Crystal	Symmetry	Case	Method	Remark	Computed E$_{gap}$ [eV]	measured
tetragonal ordered Hf$_{0.5}$Zr$_{0.5}$O$_{2}$	#115	+2.25% shear deformation between [001] and [110]	DFT (PBEsol)	-	4.2	-
tetragonal Ga$_{2}$AgHf	#123	(001) biaxial strain, ε = -3%	revTPSS	-	0.0	-
monoclinic BiSnCuAu	#10	-	DFT (PBEsol)	-	0.0	-
orthorhombic PdSrBaO$_{3}$	#44	3 GPa	GLLB-SC	-	1.2	-
tetragonal AgCs$_{2}$SbI$_{6}$	#123	uniaxial strain ε = -0.75% along [110]	DFT (LDA)	-	0.0	-
fluorite TiO$_{2}$	-	-	DFT (LDA)	-	1.1	TiO2 (I41/amd): optical gap = 3.2 eV (the edge, not the first allowed direct transition, at room temperature, by optical absorption)
rock-salt TiN	Fm-3m	+3% shear strain between [001] and [110]	rev-vdW-DF2	-	0.0	unstrained TiN (rock-salt (B1), Fm-3m): band gap = 0 eV (a metal, no gap)
tetragonal InYF$_{6}$	#123	(110) biaxial strain, ε = +1.5%	HSE06@PBE	-	6.6	-
K2Ag2SeTe	P4mm	+2.4% uniaxial strain along [001]	HSE06@PBE	-	1.4	-
fcc Au	-	(001) biaxial strain, ε = -2.25%	DFT (PBEsol)	-	0.0	unstrained Au (Fm-3m): band gap = 0 eV (a metal, no gap)
monoclinic ordered Ge$_{1.5}$Si$_{1.5}$N$_{4}$	#5	+2% biaxial strain in (010), no Poisson relaxation	PBE0@PBE	-	4.7	-
tetragonal SnCdO$_{2}$	#99	1 GPa	PBEsol+D3	-	0.3	-
cubic CoSbS	#198	uniaxial strain ε = -1.5% along [001]	PBE0	doubtful: the step to a band edge, which was taken from another method's bands, may not hold here	2.2	CoSbS (Pbca): band gap = 0.69 eV (undoped, from high-temperature resistivity, Arrhenius fit of resistivity)
cubic PtZrGe	#216	6 GPa	DFT (PBE)	-	1.3	-
tetragonal InSc$_{2}$BiN$_{4}$	#123	+2% biaxial strain in (001), no Poisson relaxation	DFT (LDA)	-	0.0	-
B2 RbBr	-	-	DFT (PBE)	-	3.9	RbBr (rocksalt, Fm-3m): band gap = 7.4 eV
Ti3Co2NiSi3	Amm2	+3% uniaxial strain along [100]	DFT (PBE)	-	0.0	-
PbFCl-type SrFCl	-	-	HSE06@PBE	-	7.4	-
In5P2As3	Imm2	+1.5% biaxial strain in the (010) plane	hybrid DFT (HSE06)	-	0.5	In5P2As3 (alloy, F-43m): band gap = 0.79 eV (film, 77 K, photoluminescence)
SnO$_{2}$	-	2D form, +1% in-plane uniaxial strain perpendicular to the shortest lattice vector	hybrid DFT (HSE06)	-	4.4	-
rhombohedral AlLa$_{3}$O$_{6}$	#148	-	SCAN	-	4.4	-
hexagonal ordered InGa$_{0.5}$Al$_{0.5}$O$_{3}$	#187	-	DFT (PBEsol)	-	1.8	-
Zn2SSe	P-4m2	-	WC	-	1.5	-
monoclinic NiPtCo$_{2}$Si$_{4}$	#6	-	DFT (PBE)	-	0.0	-